DFT results

Q: What does r²SCAN give for In substituting for Ag in SrAg2GaSn (I4mm) (1 in 10)?
A: The DOS near E_F (about ±0.4 eV) is 0.381 states/eV per atom.

Task: estimate the DFT-LDA result for a Sb_S center (site 3 of 5) in NbHf4S10 (C2/m) (1 in 30) (remark: doubtful: the cells may differ in a second way, such as a distortion that only some of them made, so their differences needn't come from the stated change).
Answer: DOS near E_F (about ±0.4 eV) 0.226 states/eV per atom

Q: What does r²SCAN give for a neutral W_Ru center (next to 8 Ru, 2 Ta and 2 W) in Ru6WTa (P4/mmm) (32-atom cell, from the pure elements)?
A: The formation enthalpy is 0.69 eV.

Q: What does r²SCAN give for a Cd_Sn center (6-fold site) in Sn2Co3 (C2/m) (1 in 12)?
A: The DOS near E_F (about ±0.4 eV) is 0.568 states/eV per atom, the spin polarisation of the electronic states near the Fermi level is -32.71 %, the total spin magnetic moment of the cell is 27.25 μ_B and the maximum local spin moment is 1.613 μ_B.

Task: estimate the HSE result for Bi2CaO4 (0 0 1) (C2/m) (12.2 Å film).
Answer: average nearest-neighbour interatomic distance 2.156 Å, separation of the film's two opposite outermost atomic planes 10.09 Å and minimum atomic pair distance r_min 2.087 Å

Task: estimate the HSE result for TlCsO2 (C2/m).
Answer: bulk modulus K 83 GPa

Q: What does optB88-vdW give for Ag2Pd (0 0 1) (Pnma) (4.5 Å film) (remark: doubtful)?
A: The DOS near E_F (about ±0.2 eV) is 0.409 states/eV per atom.

Task: estimate the r²SCAN+SOC result for a neutral Hf-on-V antisite in Hf2Ti2VN5 (R-3m) (40-atom cell).
Answer: DOS near E_F (about ±0.4 eV) 0.418 states/eV per atom

Q: What does SevenNet-l3i5 (machine-learned potential) give for ordered W0.75Mo0.25 (1 0 0) (P4/nmm) (7.9 Å film)?
A: The specific surface energy is 4.80 J/m2.

Q: What does HSE give for a Zr_Hf center in Ti3Hf3GeSi2 (P31m) (1 in 9)?
A: The DOS near E_F (about ±0.4 eV) is 0.426 states/eV per atom.

Q: What does HSE give for N substituting for C in Cr23C6 (Fm-3m) (1 in 6) (remark: doubtful: it includes the strain energy of another functional's geometry)?
A: The energy of substitution is -0.03 eV.

Q: What does HISS+SOC give for AgLaCaTe3 (0 1 0) (P2_1/m) (4.3 Å film)?
A: The E_vac − E_VBM is 6.07 eV.

Q: What does GGA-PBEsol give for the (010) surface of Sr2InReO6 (P21/c) (11.5 Å film)?
A: The specific surface energy is 1.23 J/m2.

Task: estimate the PET-OMat-S (machine-learned potential) result for FeCoZn (I4mm).
Answer: polycrystalline shear modulus in the Voigt-Reuss-Hill approximation 53.25 GPa, Young's modulus E in the Hill approximation 142.2 GPa, C11 162.4 GPa, C12 131.0 GPa, C13 134.2 GPa and C33 172.2 GPa

Q: What does GGA-PBEsol give for Zn2Cd5S4Se3 (R3m)?
A: The computed largest gap near E_F is 0.514 eV and the computed highest occupied to lowest unoccupied eigenvalue gap is 0.514 eV.

Q: What does vdW-DF-cx give for AlTi5Sb2 (1 0 1) (I4/mcm) (11.5 Å film)?
A: The electron work function is 3.53 eV.

Q: What does GGA-PBEsol give for PtCo2Fe3 (10-10) (P-3m1) (7.0 Å film)?
A: The specific surface energy is 2.31 J/m2.

Q: What does GGA-PBEsol give for Al2NiPt (1 1 0) (Fm-3m) (10.5 Å film)?
A: The DOS near E_F (about ±0.2 eV) is 0.462 states/eV per atom.

Q: What does vdW-DF2 give for VSe2H (R3m)?
A: The cell volume per atom is 17.1 Å³ per atom.

Q: What does GW (G0W0@HSE06) give for CuAuAl2Se4 (I-4)?
A: The computed band gap is 1.90 eV.

Task: estimate the r²SCAN+rVV10 result for a Bi_Zr center in ordered Zr0.5Ti0.5Se2 (P2/m) (1 in 4) (remark: doubtful: it includes the strain energy of another functional's geometry).
Answer: energy of substitution 4.35 eV

Task: estimate the GGA-PBEsol result for Pd2Ba3Ge4 (1 1 0) (C2/m) (11.9 Å film).
Answer: specific surface energy 0.81 J/m2

Task: estimate the r²SCAN result for Ni3Rb2S4 (Fmmm).
Answer: a-axis lattice constant 5.865 Å, unit-cell parameter b 9.934 Å, unit-cell parameter c 13.80 Å, mass density 3.925 g/cm³, average nearest-neighbour interatomic distance 2.466 Å and minimum atomic pair distance r_min 2.197 Å
When it is measured, a = 5.875, b = 9.926, c = 13.649 Å (powder XRD, on the paper's own axes).

Task: estimate the rVV10 result for VTiZrSe6 (Cm).
Answer: ΔH_f -0.96 eV/atom

Q: What does r²SCAN give for a Fe_Cu center (9-fold site) in Sn2Cu4Sc3 (P31m) (1 in 12)?
A: The DOS near E_F (about ±0.4 eV) is 0.574 states/eV per atom, the spin polarisation of the electronic states near the Fermi level is -5.13 %, the total spin magnetic moment of the cell is 2.822 μ_B and the maximum local spin moment is 2.914 μ_B.

Q: What does DFT-LDA give for SnHgCu2SeTe3 (Cm)?
A: The DOS near E_F (about ±0.4 eV) is 0.166 states/eV per atom.

Q: What does BEEF-vdW give for a Zn_Al center (10-fold site) in Al8Mn4La (C2/m) (1 in 16) (remark: not the ground state)?
A: The DOS near E_F (about ±0.4 eV) is 0.678 states/eV per atom, the spin polarisation of the electronic states near the Fermi level is -32.08 %, the total spin magnetic moment of the cell is 19.92 μ_B and the maximum local spin moment is 2.603 μ_B.

Task: estimate the HISS result for TlFeBr3 (Pnma).
Answer: magnetic moment 0.80 μB/atom

Q: What does WC give for CuAu3 (10-10) (P6_3/mmc) (9.7 Å film) (remark: doubtful)?
A: The DOS near E_F (about ±0.2 eV) is 0.289 states/eV per atom.

Q: What does r²SCAN give for a neutral V_Se center (next to 4 In and 2 Sn) in Sn3InSe4 (P4/mmm) (32-atom cell, from the pure elements)?
A: The formation enthalpy is 1.60 eV.

Task: estimate the r²SCAN result for AuCu3Sn4 (P-3m1).
Answer: a-axis lattice constant 4.194 Å and unit-cell parameter c 20.61 Å

Q: What does r²SCAN give for a neutral Au_i center in AuRbCl4 (C2/c) (36-atom cell)?
A: The displacement d_max of the most displaced host atom is 0.334 Å.